1. Au2In2MgSr (P-3m1, No. 164): HSEsol+SOC calculated band gap Eg 0.00 eV
2. Pb3ZnSeTe3 (Pm): HSE03 calculated band gap Eg 0.67 eV
3. TiMo6Ga (Amm2): HSE03+SOC calculated band gap Eg 0.00 eV
4. AlCo5Ta2 (C222, No. 21), -1.2% uniaxial strain parallel to [100]: DFT-LDA calculated band gap Eg 0.00 eV
5. hexagonal LiO (P63/mmc, No. 194), -0.5% uniaxial strain parallel to [11-20]: DD-RSH-CAM calculated band gap Eg 6.99 eV [lab value: unstrained LiO (P63/mmc): optical gap 3.0 eV (powder, 295 K, UV/Vis diffuse reflectance)]
6. YZr2Rh3 (P4/mmm): MS-B86bl calculated band gap Eg 0.00 eV
7. HfN4NbZr2 (I4/mmm, No. 139): TM calculated band gap Eg 0.00 eV
8. AgBaKSe4V (I-4, No. 82): HSE (remark: doubtful) calculated band gap Eg 0.53 eV
9. MgO2Zn (Cm, No. 8): evGW@r2SCAN calculated band gap Eg 4.84 eV [lab value: Mg0.5Zn0.5O (alloy): band gap 4.5 eV (film)]
10. Ga3Al3TeSe2S3 (P31m), -2% biaxial strain in the (0001) plane: rVV10 calculated band gap Eg 1.29 eV
11. As2AuGe (C2/m, No. 12), (100) biaxial strain, ε∥ = +3%, ε⊥ = 0: HSE calculated band gap Eg 0.00 eV
12. Bi2CuO6V (C2/m, No. 12): GGA-PBEsol calculated band gap Eg 0.00 eV
13. BiIS (P21/m, No. 11), keeping the BiSBr lattice: HSE06+D3 calculated band gap Eg 2.06 eV [lab value: unstrained BiIS (Pnma): band gap 1.63 eV (band-edge photoluminescence peak at room temperature)]
14. CdHgZn4Se6 (P3m1): r2SCAN-L calculated band gap Eg 0.45 eV
15. Al2AsIn2Sb3 (P-4m2, No. 115): HSE calculated band gap Eg 0.86 eV
16. Al2Co3W (P4/mmm, No. 123): DFT-LDA calculated band gap Eg 0.00 eV
17. Ba2GaO6Ta (Fm-3m, No. 225): HSE calculated band gap Eg 5.52 eV
18. AsLiOSr2 (P4/mmm, No. 123): HSE calculated band gap Eg 0.54 eV
19. BaInPtSn2 (Imm2, No. 44), (001) in-plane biaxial strain of -0.8%: HSE calculated band gap Eg 0.00 eV
20. AlBP2 (P3m1), +2% uniaxial strain along [11-20], other dimensions held: PBEsol+D3(BJ) (remark: doubtful: the gap is so narrow that the bands may be crossed or inverted) calculated band gap Eg 0.14 eV
21. CsHgNaTe2 (I-4m2, No. 119): DD-RSH-CAM calculated band gap Eg 1.42 eV
22. Al4GaInSb6 (P3m1, No. 156): HSE calculated band gap Eg 0.78 eV
23. HfMgN2 (R-3m, No. 166), at 7.5 GPa: SCAN0 calculated band gap Eg 3.18 eV
24. MgSe (R3m, No. 160), +1% uniaxial strain parallel to [1-100]: HISS calculated band gap Eg 4.06 eV [lab value: unstrained MgSe (zinc blende, F-43m): band gap 4.05 eV (300 K)]
25. Br2Se2Zr (C2/m, No. 12), (001) in-plane biaxial strain of -1.2%: MS-PBEl calculated band gap Eg 1.50 eV
26. Ba9Se2Te (C2/m, No. 12): AM05 calculated band gap Eg 0.00 eV
27. HgTe2Zn (R3m, No. 160): DFT-LDA calculated band gap Eg 0.00 eV
28. AgTl2TaO4 (Cm): HSE calculated band gap Eg 3.47 eV
29. C3NbTaV (P-3m1, No. 164): HSE calculated band gap Eg 0.00 eV
30. BaFSe2Y (P4/mmm, No. 123), (001) in-plane biaxial strain of -3%: HISS calculated band gap Eg 2.62 eV
31. CdMg2S2Se (Cmc21, No. 36): EV93 calculated band gap Eg 3.13 eV
32. chalcopyrite-type CuN2P: LDA+U calculated band gap Eg 2.30 eV